{"compound": "SrMgF₄", "space_group": "P2₁, monoclinic", "method": "r²SCANh", "volume [Å³ per atom]": 13.1, "measured": "volume = 13.31 Å³/atom (298 K, diffraction)"}